B2 AlSc
functional: DFT (PBE)
K0: 76 GPa

CaPb₂I₆ (P3m1, No. 156)
functional: rev-vdW-DF2
ΔHf: -1.27 eV per atom

PtHfSe₄ (P2₁/m, No. 11)
functional: rev-vdW-DF2
mean atomic volume: 23.7 Å3/atom

SnBr4 (P21/c), at 6 GPa
functional: rev-vdW-DF2
mean atomic volume: 27.0 Å3/atom
expt.: SnBr4 (P21/c) at ambient pressure: volume = 38.96 Å³/atom (diffraction)

HgVSc (I4mm, No. 107)
functional: DFT (PBEsol)
remark: not the ground state
unit cell dimension a: 2.981 angstrom
lattice parameter c: 12.32 angstrom
mass per unit volume: 8.994 g cm⁻³
mean nearest-neighbor separation: 2.871 angstrom

HgCdS₂ (P3m1, No. 156), +1.5% equibiaxial strain in (0001)
functional: DFT (PBEsol)
min. optical phonon freq. at Γ (imag. as negative): 32.39 1/cm

Bi₂Sb₂Se₃Te₃ (Cm, No. 8), +1.12% [001]/[010] shear strain
functional: PET-OMAD-S+D3(BJ) (machine-learned potential)
E_strain: 0.243 meV/atom
τ_shear: 0.256 GPa

MoTi₃Se₄Te₄ (P3m1, No. 156)
functional: RPBE
calculated Eg: 0.00 eV

B₃NSb₂ (P3m1, No. 156)
functional: PET-OMAD-S (machine-learned potential)
ΔHf: 0.67 eV per atom

V₂SrSb₂O₇ (R32, No. 155)
functional: PBE+U
maximum atom-resolved spin moment: 1.830 Bohr magnetons

cubic ZrO2 (Fm-3m)
functional: WC
calculated Eg: 3.26 eV
expt.: band gap = 5.8 eV (cubic fluorite, indirect)

HfPbBi₂O₆ (Pmm2, No. 25)
functional: SCAN
ΔHf: -1.82 eV per atom

FeCuBaYO₅ (P4mm, No. 99)
functional: DFT (LDA)
spin polarisation near the Fermi level: -25.92 %
maximum atom-resolved spin moment: 3.103 Bohr magnetons

InSc₄N₅ (I4/m, No. 87), +1% equibiaxial strain in (001)
functional: DFT (r2SCAN)
E_strain: 2.642 meV/atom
average in-plane stress (tensile positive): 3.855 GPa

InSc₄Y₃N₈ (Pm, No. 6)
functional: DFT (PBE)
remark: doubtful
me*: 0.27 mₑ

NiVSi (F4̄3m, No. 216), +1.12% [001]/[110] shear strain
functional: DFT (PBE)
density of states within about 0.2 eV of the Fermi energy: 1.273 states/eV per atom
mean Fermi velocity ⟨vF⟩: 1.399 10⁵ m/s
spin polarisation near the Fermi level: 84.91 %
maximum atom-resolved spin moment: 0.986 Bohr magnetons